Computed values

We ran PBE+D3(BJ) on ordered SnS1.25Se0.75 (Cm, monoclinic) (Cm atomic arrangement with 46% mixed pairs) and found that its E_form is -0.46 eV per atom.
When Fe3PdN (iron palladium nitride) (Pm-3m, cubic) (biaxially strained by +2.4% in the (001) plane) is calculated with PBE, the average volume per atom is 11.8 Å³/atom.
We ran PBE on Ti2AlN3 (titanium aluminum nitride) (C2/m, monoclinic) and found that its E_form is -1.44 eV per atom.
When double perovskite AgCs2AsCl6 (-1.2% uniaxial strain parallel to [001]) is calculated with HSE06@PBE, the theoretical VBM–CBM gap is 2.22 eV.
When a sheet of Ti2W2MoS10 (on the lattice of Nb2W2MoS10) is calculated with r²SCAN, the ionization potential is 6.25 eV.
We ran PBEsol on BaB6 (barium boride) (Pm-3m, cubic) (remark: without LO-TO splitting) and found that its highest-frequency Γ mode without LO–TO splitting is 1137 1/cm.
When Y2Sc2GaN5 (yttrium scandium gallium nitride) (R3m, rhombohedral) (biaxially strained by -2% in the (0001) plane) is calculated with SevenNet-l3i5 (machine-learned potential), the E(ε) − E(0) is 12.13 meV atom⁻¹ and the average of the two in-plane principal stresses (tension taken as positive) is -7.907 GPa.
We ran LDA on face-centered cubic Co and found that its density of states within about 0.2 eV of the Fermi energy is 1.233 states/eV per atom, its mean Fermi speed is 3.518 10⁵ m/s, its spin polarisation in the vicinity of the Fermi level is -72.08 % and its max. atomic spin moment m_s is 1.616 Bohr magnetons. In experiments on Co (cubic close-packed (fcc), nanocrystalline, Fm-3m), the ordered moment is 1.8 μB (film, 21.6 nm, for Co, 300 K, SQUID magnetometry).
When LiMgPdAu intermetallic (F-43m, cubic) is calculated with optB86b-vdW, the average volume per atom is 15.9 Å³/atom.
When Pb2HfSnO6 (lead hafnium tin oxide) (P4/mmm, tetragonal) is calculated with PBE, the average volume per atom is 14.1 Å³/atom.
We ran PBE on Sb2S2Te (I4/mmm, tetragonal) (pressure: 1.5 GPa) and found that its average volume per atom is 25.1 Å³/atom.
When CuSrOF (P4/nmm, tetragonal) is calculated with revPBE, the E_form is -2.12 eV per atom.
We ran r²SCAN on Hf3Nb2C5 (hafnium niobium carbide) (I4/mmm, tetragonal) and found that its density of states within about 0.2 eV of the Fermi energy is 0.254 states/eV per atom.
We ran HSE06@PBE on orthorhombic tridymite (SiO2) (C2221, orthorhombic) (+2% biaxial strain parallel to (001), zero out-of-plane strain) and found that its theoretical minimum direct band gap is 7.210 eV. In the lab, unstrained SiO2 (P42/mnm) shows an optical gap of 8.75 eV (single crystal, 290 K, optical absorption threshold).
We ran r2SCAN0 on Ca2HfSnO6 (Amm2) and found that its theoretical minimum direct band gap is 6.077 eV.
When CdZn5S6 (cadmium zinc sulfide) (P3m1, trigonal) (pressure: 1.5 GPa) is calculated with GLLB-SC, the hole effective mass m_h* harmonically averaged over directions is 0.656 m_e.
When InAlO3 (R-3c) is calculated with PBE (remark: without LO-TO splitting), the highest-frequency Γ mode without LO–TO splitting is 678 1/cm.
When Ti2NbTa2C5 (titanium niobium tantalum carbide) (R3m, rhombohedral) (-2.25% uniaxial strain parallel to [0001]) is calculated with r²SCAN, the density of states within about 0.2 eV of the Fermi energy is 0.308 states/eV per atom, the E(ε) − E(0) is 8.548 meV atom⁻¹ and the uniaxial normal stress (compression negative) is -11.04 GPa.
When Mg7Ti intermetallic (P-6m2, hexagonal) (biaxially strained by +0.75% in the (0001) plane) is calculated with PBE, the total magnetic moment per atom is 0.18 Bohr magnetons per atom.
We ran PBE on Sr2HfSnO6 (strontium hafnium tin oxide) (I4/m, tetragonal) and found that its theoretical minimum direct band gap is 4.261 eV.
We ran r²SCAN on MnLi2SiO4 (Fmm2, orthorhombic) (biaxially strained by +1% in the (100) plane) and found that its max. atomic spin moment m_s is 4.351 Bohr magnetons.
We ran PBEsol on L12 NiAu3 and found that its average volume per atom is 15.7 Å³/atom.
We ran PBEsol on CrAgSeTe (R3m, rhombohedral) (+3% biaxial strain parallel to (0001), zero out-of-plane strain) and found that its max. atomic spin moment m_s is 3.020 Bohr magnetons and its average of the two in-plane principal stresses (tension taken as positive) is 3.464 GPa.
When ZrTiO4 (P21) is calculated with PW91 (remark: doubtful: it includes the strain energy of another functional's geometry), the E_form is -3.28 eV per atom. When ZrTiO4 (alloy, Pbcn) is measured, the formation enthalpy is -2024 kJ/mol (298.15 K, oxide-melt solution calorimetry).